Calculated properties

* CoPdAu2In (space group P3m1): PET-OMat-S (machine-learned potential) (remark: not the ground state; without LO-TO splitting) highest optical phonon frequency at Γ 200 cm⁻¹
* TiSi$_{2}$S$_{6}$ (space group P$\bar{3}$1m): HISS isotropic shear modulus μ (Hill approximation) 73.35 GPa, E$_{VRH}$ 183.6 GPa, elastic stiffness constant C$_{11}$ 229.0 GPa, elastic stiffness constant C$_{12}$ 88.20 GPa, elastic stiffness constant C$_{13}$ 73.85 GPa, elastic stiffness constant C$_{33}$ 186.9 GPa
* TiRh$_{4}$Zn$_{2}$Al (space group P4/mmm): PET-OMat-S (machine-learned potential) volume 13.9 Å³ per atom
* Cu$_{3}$Sn$_{4}$ (space group C2/m), +1.12% [100]/[010] shear strain: r²SCAN+D3(BJ)-ATM DOS within ~0.2 eV of E$_{F}$ 0.336 states/eV per atom, E$_{strained}$ − E$_{unstrained}$ 0.278 meV atom⁻¹, shear stress τ 0.394 GPa
* In3Al2P2Sb3 (space group R3m): PBEsol (remark: without LO-TO splitting) highest optical phonon frequency at Γ 416 cm⁻¹
* In2Ga2AlAs5 (space group Imm2): GFN1-xTB (tight binding) lowest q = 0 optical phonon frequency ν$_{opt}$ (minus sign if imaginary) 19.72 cm⁻¹
* Cd$_{2}$Zn$_{2}$S$_{3}$Se (space group Amm2): LDA (remark: doubtful: it includes the strain energy of another functional's geometry) formation energy -0.71 eV/atom
* Mo$_{6}$Sn$_{2}$O (space group Fm$\bar{3}$m): r2SCAN theoretical band gap 0.00 eV
* hexagonal BaBr2 (space group P-62m), -1.5% uniaxial strain along [1-100]: rSCAN theoretical lowest direct bandgap 4.277 eV
* Sr2Au2ZnSi5 (space group Amm2), -1% uniaxial strain along [100]: PBEsol (remark: without LO-TO splitting) highest optical phonon frequency at Γ 351 cm⁻¹
* SbAsBi$_{6}$ (space group R3m): BLYP+D3(BJ)+SOC incompressibility 36 GPa
* Zr$_{3}$AgZn$_{2}$ (space group P4/mmm), biaxially strained by +0.8% in the (001) plane: HSE06 volume 19.1 Å³ per atom
* LaRuGeN (space group P4/nmm): TM theoretical band gap 0.00 eV
* Li$_{2}$MgZnN$_{2}$ (space group R3m), +3% [11$\bar{2}$0]/[1$\bar{1}$00] shear strain: r2SCAN E$_{strained}$ − E$_{unstrained}$ 2.539 meV atom⁻¹, shear stress τ 2.746 GPa
* CdHg3Te4 (space group Amm2): PET-MAD-S 1.6 (machine-learned potential) formation energy -0.25 eV/atom
* Co2Ga2Ge (space group P-3m1): HSE06 theoretical band gap 0.00 eV
* La$_{2}$PdZnAs$_{2}$O$_{2}$ (space group P$\bar{4}$m2), +1.6% axial strain in the [100] direction: rev-vdW-DF2 DOS within ~0.2 eV of E$_{F}$ 0.448 states/eV per atom
* NiPt$_{2}$Au$_{9}$ (space group C2/m), biaxially strained by +1.5% in the (001) plane: r2SCAN d$_{max}$ from Ni to its first coordination shell 2.908 Å, out-of-plane strain normal to (001) -1.983 %
* Ti$_{3}$Pt$_{4}$ (space group I4/mmm): HSE06 DOS within ~0.2 eV of E$_{F}$ 0.443 states/eV per atom
* YTiB4 (space group Immm): PBEsol incompressibility 208 GPa
* LuAu$_{4}$Sn (space group P6/mmm): r2SCAN volume 20.2 Å³ per atom
* SC16 GaAs (space group Pa-3), +2.25% biaxial strain in the (111) plane: GFN1-xTB (tight binding) E$_{strained}$ − E$_{unstrained}$ 6.830 meV atom⁻¹, half-trace of the in-plane stress tensor (compression negative) 2.121 GPa
* PB$_{3}$O$_{6}$ (space group C2): PBE0 theoretical band gap 6.88 eV
* wurtzite ZnTe (space group P63mc), +1.2% biaxial strain in the (10-10) plane: HSE06 theoretical lowest direct bandgap 2.114 eV; vs measured: ZnTe (P63mc): band gap = 2.3 eV (nanostructure, micro-photoluminescence of single nanowires at room temperature)